HSE06@PBE predicts that a freestanding sheet of WSSe [P3̄m1] (number of layers: 2) has a calculated band gap of 1.52 eV. As measured, WSSe (P3m1) has an optical gap of 1.9 eV (film, 1 layer, 0 K, photoluminescence).

GGA-PBE gives the (100) surface of ZrNiSi2 [Pmn21] (7.7 Å film) a work function of 4.02 eV.

GGA-PBE gives L10 PdPt [P4/mmm] a density of states within about 0.4 eV of the Fermi level of 1.582 states/eV per atom, an energy of mixing from Pd and Pt in the Fm-3m structure of -24.91 meV/atom, a Drude plasma energy (mean over directions) of 7.392 eV, a Drude plasma energy (in the basal plane) of 7.533 eV, a Drude plasma energy (along c) of 7.102 eV and a resistivity times mean free path, ρλ (mean over directions) of 4.288 10⁻¹⁶ Ω m².

GGA-PBE gives the (110) facet of chalcopyrite magnesium silicon nitride [I4̄2d] (thickness t = 8.2 Å) a surface energy of 2.02 J/m2.

DFT-LDA gives the (001) facet of GeSiN₂O [P2₁] (thickness t = 9.6 Å) an ionization potential of 6.82 eV.

r²SCAN gives Nb₄C₃N [P6̄m2] a density of states within about 0.4 eV of the Fermi level of 0.616 states/eV per atom.

GGA-PBEsol gives a neutral interstitial F atom in cotunnite-type calcium dihydride (24-atom host supercell) (remark: doubtful) a net spin moment of the cell of 0.002 μB and a largest spin moment on one atom of 0.000 μB.

PET-OMAD-S (machine-learned potential) predicts that the (112̄0) facet of CuGa₂SiN₄ [P6̄m2] (thickness t = 4.8 Å) has a surface energy of 1.94 J/m2.

PET-OMat-S+D3(BJ) (machine-learned potential) predicts that MoSeTe [P63mc] has a volume of 21.8 Å³/atom.

vdW-DF-cx predicts that rock-salt ZrN [Fm-3m] has a density of states within about 0.4 eV of the Fermi level of 0.324 states/eV per atom.

r²SCAN gives a neutral interstitial H atom in HfZrN₂ [P1̄] (32-atom supercell, referenced to the pure elements) (remark: doubtful: it includes the strain energy of another functional's geometry) a formation energy of 1.25 eV.

r²SCAN gives Ta₃CN₂ [R32] a volume of 11.0 Å³/atom.

PET-OMat-S (machine-learned potential) predicts that a neutral N vacancy defect (site 4 of 6) in InGa₄AlN₆ [P3m1] (36-atom supercell, referenced to the pure elements) has a formation energy of 2.84 eV.

DFT-LDA predicts that a freestanding sheet of zirconium nitride bromide [R3̄m] (number of layers: 3) has an electron affinity of 4.93 eV.

GGA-PBE predicts that Ce substituting for Ca in CaB₃C₃ [R3m] (sublattice concentration 1/4) has a density of states within about 0.4 eV of the Fermi level of 0.304 states/eV per atom.

HSE gives a neutral Se vacancy defect (site 3 of 3) in monoclinic gallium sesquiselenide (30-atom host supercell) a calculated widest gap near the Fermi level of 2.146 eV and a calculated gap between filled and empty levels of 2.146 eV. In experiments on undoped Ga2Se3 (β, Cc), the band gap is 1.98 eV (300 K, electrical).

r²SCAN predicts that NaCO₂ [P2₁/c] has a volume of 11.6 Å³/atom. When NaCO2 (P21/c) is measured, the volume is 11.92 Å³/atom (295 K, diffraction).

revPBE predicts that Pb substituting for Ti in a sheet of TiBr3 (1 in 8) has a work function of 4.79 eV.

r²SCAN predicts that Cd₄HgTe₅ [Imm2] has a calculated smallest direct gap of 0.873 eV. When Cd4HgTe5 (alloy, F-43m) is measured, the band gap is 1.05 eV (300 K, optical transmission).

GGA-PBE predicts that the (100) facet of hafnium(IV) oxide [Pca2₁] (thickness t = 10.6 Å) has a calculated smallest direct gap of 4.135 eV. In experiments on bulk HfO2 (phase not stated), the smallest direct gap is 5.9 eV.

PBEsol+D3 predicts that the (112̄0) facet of In₃GaN₄ [R3m] (thickness t = 8.6 Å) has a calculated band gap of 0.50 eV.

GGA-PBEsol gives a neutral As-on-S antisite in Hf3As2S3 [P-62m] (24-atom cell) a density of states within about 0.4 eV of the Fermi level of 0.240 states/eV per atom.

GGA-PBE predicts that the (010) facet of Ge₂BiSbTe₅ [Cm] (thickness t = 6.2 Å) has an electron affinity of 3.74 eV.

GGA-PBEsol predicts that SrNi₂Ge₂ [I4/mmm] has a volume of 17.4 Å³/atom.

PBE+D3(BJ) predicts that W3MoS5Se3 [Cm] has a lattice constant a of 25.43 Å, a lattice constant b of 3.198 Å, a lattice constant c of 5.531 Å and a β of the conventional cell of 102.0 °.

PBE+D3(BJ) predicts that tetragonal tin(II) oxide has a lattice constant a of 3.836 Å, a lattice constant c of 4.745 Å, a density of 6.406 g/cm³, a mean distance to the nearest neighbour of 2.241 Å and a mean spacing of the layers of 4.745 Å. In the lab, it shows a = 3.799, c = 4.841 Å (diffraction) and a density of 6.4 g/cm³ (tetragonal, PbO (red) type, X-ray).

GGA-PBEsol predicts that the (001) facet of C54 titanium disilicide [Fddd] (thickness t = 12.8 Å) has a density of states within about 0.2 eV of the Fermi level of 0.589 states/eV per atom.

HSE gives Zr2MoWO10 [Cm] (remark: doubtful: it includes the strain energy of another functional's geometry) an energy of mixing from ZrMoO5 and ZrWO5 in the Pm structure of 1.445 meV/atom.

SevenNet-l3i5 (machine-learned potential) gives BiSb₅As₆ [Cm] a volume of 28.3 Å³/atom.

GGA-PBEsol gives ScZnInO4 [R3m] a static dielectric constant of 13.6.

r2SCAN+rVV10 gives β-zirconium chloronitride a calculated band gap of 2.05 eV. When it is measured, the band gap is 2.5 eV.

DFT-LDA predicts that CdZn₂SSe₂ [Cm] has a volume of 22.4 Å³/atom.